Computed values

pyrophyllite dehydroxylate (Al₂Si₄O₁₁); r2SCAN+D3(BJ); volume: 13 Å³ per atom [experiment: volume 13.02 Å³/atom (diffraction)]